{"formula": "Y-Fe-Co compound YFeCo", "sg": "No. 74", "xc": "r²SCAN", "formation energy from the elements [eV atom⁻¹]": -0.07}
{"formula": "barium tritelluride (BaTe3)", "sg": "No. 113", "xc": "r2SCAN+rVV10", "mass density [g/cc]": 6.16, "E_compound − E_competing phases [meV per atom]": -10, "cohesive energy Ec [eV atom⁻¹]": 3.52}
{"formula": "MgAl2GeN4", "sg": "I-42m", "xc": "r²SCAN", "r2SCAN electronic dielectric constant": 4.49}
{"formula": "VO", "sg": "Pmmn", "case": "(010) surface", "xc": "r²SCAN", "surface energy σ [J m⁻²]": 1.41}
{"formula": "A15 V3Pd", "sg": "No. 223", "xc": "GGA-PBEsol", "V/N [A^3/atom]": 13.4, "measured": "volume = 14.07 Å³/atom (diffraction)"}
{"formula": "KAg4F5", "sg": "I4/m", "case": "(101) surface", "xc": "r2SCAN+rVV10", "surface energy σ [J m⁻²]": 0.57}
{"formula": "chalcopyrite magnesium germanium phosphide", "xc": "GW (G0W0 from HSE06)", "theoretical bandgap [eV]": 2.52, "measured": "MgGeP2 (sphalerite, F-43m): band gap = 2.0 eV"}
{"formula": "sodium manganese titanium sulfide Na2MnTiS4", "sg": "No. 10", "case": "element: Mn", "xc": "r2SCAN+U+V (U and V by linear response)", "largest magnetic moment on any atom calculated with r2SCAN+U+V [μ_B]": 4.51}
{"formula": "Ni3Zn", "sg": "I4/mmm", "xc": "the RPA on formation and cohesion (on r2SCAN's orbitals)", "RPA cohesive energy [eV atom⁻¹]": 3.64, "formation energy from exact exchange plus RPA correlation (EXX+RPA) [eV atom⁻¹]": -0.173}
{"formula": "BGSe (BaGa4Se7)", "sg": "No. 7", "xc": "HSE", "formation energy from the elements [eV atom⁻¹]": -1.02}
{"formula": "lithium barium antimonide LiBaSb", "sg": "No. 194", "xc": "HSE", "theoretical bandgap [eV]": 1.29}
{"formula": "Cr5B2P", "sg": "I4/mcm", "xc": "r²SCAN", "remark": "the magnetic order is undecided", "magnetization M [μB/atom]": 0.51}
{"formula": "hafnium titanium nitride HfTi3N", "sg": "No. 31", "xc": "the RPA on formation and cohesion (on r2SCAN's orbitals)", "remark": "from hcp Ti", "formation energy from exact exchange plus RPA correlation (EXX+RPA) [eV atom⁻¹]": -0.759}
{"formula": "Be2SnSiP4", "sg": "No. 82", "xc": "HSE", "theoretical direct band gap [eV]": 1.89, "mass density [g/cc]": 3.31, "E_compound − E_competing phases [meV per atom]": 23}
{"formula": "sodium hafnium selenide NaHfSe2", "sg": "No. 164", "xc": "r²SCAN", "V/N [A^3/atom]": 22.3}
{"formula": "rock-salt calcium polonide", "xc": "HSE", "theoretical bandgap [eV]": 2.07}
{"formula": "lanthanum gallate (LaGaO3)", "sg": "No. 221", "xc": "HSE", "formation energy from the elements [eV atom⁻¹]": -2.75}
{"formula": "potassium lithium gallium fluoride K2LiGaF6", "sg": "No. 225", "xc": "the RPA on formation and cohesion (on r2SCAN's orbitals)", "formation energy from exact exchange plus RPA correlation (EXX+RPA) [eV atom⁻¹]": -3.079}
{"formula": "Hf4AlC3", "sg": "P63/mmc", "xc": "r²SCAN", "V/N [A^3/atom]": 14.6}
{"formula": "copper zinc indium sulfide Cu2ZnIn2S5", "sg": "No. 8", "xc": "r²SCAN", "formation energy from the elements [eV atom⁻¹]": -0.70}
{"formula": "NbO", "sg": "Pm-3m", "xc": "anisotropic Eliashberg theory in r2SCAN", "anisotropic Eliashberg Tc (r2SCAN) [K]": 3.2, "measured": "superconducting temperature = 1.61 K (by specific heat)"}
{"formula": "sodium palladium silicide NaPd5Si2", "sg": "No. 139", "case": "(114) surface", "xc": "r²SCAN", "surface energy σ [J m⁻²]": 1.09}
{"formula": "silver thiophosphate (Ag3PS4)", "sg": "No. 31", "xc": "HSE", "Young's modulus [GPa]": 40.4, "rigidity modulus [GPa]": 15, "elastic bulk modulus [GPa]": 48}
{"formula": "Mn-Pt compound Mn3Pt", "sg": "No. 194", "case": "(0001) surface", "xc": "r²SCAN", "surface energy σ [J m⁻²]": 1.62}